DFT results

crystal  space group  lab value  method  result
SnGe2N4  #11  -  SevenNet-l3i5 (machine-learned potential)  shear modulus (Hill average) 50.71 GPa; Young's modulus (Hill average) 136.3 GPa; highest zone-centre vibration of the computed cell 837.7 cm⁻¹; energy of mixing from Sn3N4 and Ge3N4 in the P63/m structure 29.75 meV/atom
TaSi5C6  P3m1  -  PET-OMAD-S (machine-learned potential)  shear modulus (Hill average) 105.4 GPa; Young's modulus (Hill average) 270.7 GPa; elastic constant C11 418.4 GPa; elastic constant C12 101.9 GPa; elastic constant C13 93.79 GPa; elastic constant C33 465.5 GPa
Zn6SeSTe4  #21  -  PET-OMAD-S (machine-learned potential)  shear modulus (Hill average) 25.26 GPa; Young's modulus (Hill average) 65.63 GPa; highest zone-centre vibration of the computed cell 269.2 cm⁻¹; Poisson's ratio (Hill average) 0.299; longitudinal speed of sound in a polycrystal 4.000 km/s; transverse speed of sound in a polycrystal 2.141 km/s
HgTe  F-43m  shear modulus 14.7 GPa, Young's modulus 39.4 GPa (290 K, Hill average from single-crystal stiffnesses), C11 53.86 GPa (single crystal, 290 K, ultrasonic), C12 36.6 GPa (zinc blende, 300 K), C44 20.4 GPa (single crystal, 290 K), Poisson's ratio 0.344 (isotropic average of measured elastic constants)  PET-OMat-S (machine-learned potential)  shear modulus (Hill average) 17.60 GPa; Young's modulus (Hill average) 45.36 GPa; elastic constant C11 50.36 GPa; elastic constant C12 28.53 GPa; elastic constant C44 24.24 GPa; Poisson's ratio (Hill average) 0.289
Cs2Y2Hg2Se3S3  #8  -  MACE-MPA-0 (machine-learned potential)  shear modulus (Hill average) 12.30 GPa; Young's modulus (Hill average) 31.45 GPa; highest zone-centre vibration of the computed cell 284.0 cm⁻¹; energy of mixing from CsYHgSe3 and CsYHgS3 in the Cmcm structure -0.592 meV/atom; Poisson's ratio (Hill average) 0.278; longitudinal speed of sound in a polycrystal 2.788 km/s
In4GaPAs4  #160  -  SevenNet-l3i5 (machine-learned potential)  shear modulus (Hill average) 24.21 GPa; Young's modulus (Hill average) 62.74 GPa; elastic constant C11 86.09 GPa; elastic constant C12 35.01 GPa; elastic constant C13 31.49 GPa; elastic constant C33 92.67 GPa
KCo2SbAs  #107  -  SevenNet-0 (machine-learned potential)  shear modulus (Hill average) 15.74 GPa; Young's modulus (Hill average) 41.76 GPa; elastic constant C11 71.20 GPa; elastic constant C12 33.40 GPa; elastic constant C13 31.10 GPa; elastic constant C33 42.17 GPa
spinel CdIn2O4  -  -  PBE  shear modulus (Hill average) 44.32 GPa; Young's modulus (Hill average) 119.1 GPa; elastic constant C11 165.2 GPa; elastic constant C12 107.1 GPa; elastic constant C44 58.84 GPa; Poisson's ratio (Hill average) 0.343
Rb4MoSe4  P-43m  -  PET-OMat-S (machine-learned potential)  shear modulus (Hill average) 6.89 GPa; Young's modulus (Hill average) 17.65 GPa; elastic constant C11 25.69 GPa; elastic constant C12 7.22 GPa; elastic constant C44 5.66 GPa; highest zone-centre vibration of the computed cell 253.8 cm⁻¹
MgSnBi2  #160  -  SevenNet-l3i5 (machine-learned potential)  shear modulus (Hill average) 3.22 GPa; Young's modulus (Hill average) 9.23 GPa; elastic constant C11 27.32 GPa; elastic constant C12 22.03 GPa; elastic constant C13 21.58 GPa; elastic constant C33 28.58 GPa
AsP  #160  -  r²SCAN+D3(BJ)  shear modulus (Hill average) 47.11 GPa; Young's modulus (Hill average) 110.4 GPa; energy of mixing from As and P in the R-3m structure 49.49 meV/atom; Poisson's ratio (Hill average) 0.172
Zn2Sc3GaO8  #166  -  MACE-MPA-0+D3(BJ) (machine-learned potential)  shear modulus (Hill average) 71.64 GPa; Young's modulus (Hill average) 188.8 GPa; highest zone-centre vibration of the computed cell 631.0 cm⁻¹; energy of mixing from ZnGa2O4 and ZnSc2O4 in the Fd-3m structure 22.87 meV/atom; Poisson's ratio (Hill average) 0.318; longitudinal speed of sound in a polycrystal 7.555 km/s